DFT results

W3MoSe6Te2 (Pmm2); PET-OMat-S+D3(BJ) (machine-learned potential); atomic volume: 21.2 Å^3/atom
RuNiAg intermetallic (Fmm2); GGA-PBE; atomic volume: 14.5 Å^3/atom
spinel Ge3N4, -1.5% biaxial strain in the (001) plane; PET-MAD-S 1.6 (machine-learned potential); atomic volume: 9.7 Å^3/atom
Cu; r²SCAN; atomic volume: 11.5 Å^3/atom [experimental value: volume 11.81 Å³/atom (diffraction)]
rutile TiO2 (P42/mnm), at 3 GPa; GGA-PBE; atomic volume: 10.5 Å^3/atom [experimental value: TiO2 (P42/mnm) at ambient pressure: volume 10.40 Å³/atom (diffraction)]
LiPtIn2 intermetallic (Fm-3m); GGA-PBEsol; atomic volume: 17.3 Å^3/atom
In2Ga3As5 (indium gallium arsenide) (R3m), -0.75% biaxial strain in the (0001) plane; PET-MAD-S 1.6+D3(BJ) (machine-learned potential); atomic volume: 24.4 Å^3/atom
InGa2Al3N6 (indium gallium aluminum nitride) (Cm), -0.5% uniaxial strain along [001]; PET-OMAD-S (machine-learned potential); atomic volume: 11.5 Å^3/atom
LaScNb2O8 (lanthanum scandium niobium oxide) (I-4), -3% uniaxial strain along [001]; GGA-PBEsol; atomic volume: 12.0 Å^3/atom
ilmenite CdSnO3 (R-3), -1.5% biaxial strain in the (0001) plane; GGA-PBEsol; atomic volume: 12.9 Å^3/atom
PtPdNi2Ge4 (platinum palladium nickel germanide) (Pm), -2.4% biaxial strain in the (001) plane; MACE-MPA-0 (machine-learned potential); atomic volume: 14.9 Å^3/atom
δ2-MoN, at 5 GPa; GGA-PBE; atomic volume: 9.9 Å^3/atom [experimental value: MoN (P63mc) at ambient pressure: volume 10.01 Å³/atom (diffraction)]
TmVO4 (thulium vanadium oxide) (I4_1/amd), -2% uniaxial strain along [110]; GGA-PBE; atomic volume: 13.4 Å^3/atom [experimental value: unstrained TmVO4 (I41/amd): volume 12.66 Å³/atom (diffraction)]
Fe3Co2Cu7 intermetallic (P-4m2), at 16 GPa; MACE-MPA-0 (machine-learned potential); atomic volume: 10.9 Å^3/atom
ScInO3 (scandium indium oxide) (R3c); GGA-PBEsol; atomic volume: 12.1 Å^3/atom
BiSbSe3 (Cm); PET-OMat-S+D3(BJ) (machine-learned potential); atomic volume: 27.4 Å^3/atom
AlB2P3 (P3m1), +0.5% uniaxial strain along [0001]; PET-OMAD-S (machine-learned potential); atomic volume: 14.2 Å^3/atom
Rh4PAs (R-3m); GGA-PBEsol; atomic volume: 14.5 Å^3/atom
Sc2InAlN4 (scandium indium aluminum nitride) (R-3m), R-3m order with 40% unlike pairs; PET-MAD-S 1.6 (machine-learned potential); atomic volume: 10.9 Å^3/atom
Gd2Ge3N4O3 (P-42_1m); PBE+U; atomic volume: 13.7 Å^3/atom
Ca3AsSb (Pm-3m); GGA-PBEsol; atomic volume: 31.9 Å^3/atom
Ag2CuSn intermetallic (Pmm2), -0.8% biaxial strain in the (001) plane; PET-OMAD-S (machine-learned potential); atomic volume: 16.7 Å^3/atom
wurtzite AlP (P63mc); SevenNet-l3i5 (machine-learned potential); atomic volume: 20.9 Å^3/atom
FeCoNi2B4 (iron cobalt nickel boride) (Pm), -2.4% uniaxial strain along [100]; GGA-PBE; atomic volume: 7.9 Å^3/atom
PbAlGeH (P3m1), +1.5% uniaxial strain along [0001]; GGA-PBEsol; atomic volume: 18.5 Å^3/atom
Hf3Zr2O10 (hafnium zirconium oxide) (I4/mmm), -1.5% biaxial strain in the (001) plane; GGA-PBEsol; atomic volume: 10.4 Å^3/atom
SnSi4Ge5 (Cm), +1.6% uniaxial strain along [001]; GFN1-xTB (tight binding); atomic volume: 24.1 Å^3/atom
InGaSeTe (Fmmm); PET-MAD-S 1.6 (machine-learned potential); atomic volume: 28.7 Å^3/atom
K2Pb2Si2O7 (P-3); SevenNet-0 (machine-learned potential); atomic volume: 17.2 Å^3/atom
face-centered cubic Mo; PET-OMat-S (machine-learned potential); atomic volume: 16.0 Å^3/atom [experimental value: Mo (Im-3m): volume 15.57 Å³/atom (diffraction)]
AlNbRu6 intermetallic (P4/mmm), +2.4% biaxial strain in the (001) plane; PET-OMat-S (machine-learned potential); atomic volume: 14.6 Å^3/atom
Sc3InN4 (C2/m), +2% biaxial strain in the (001) plane; GGA-PBEsol; atomic volume: 11.8 Å^3/atom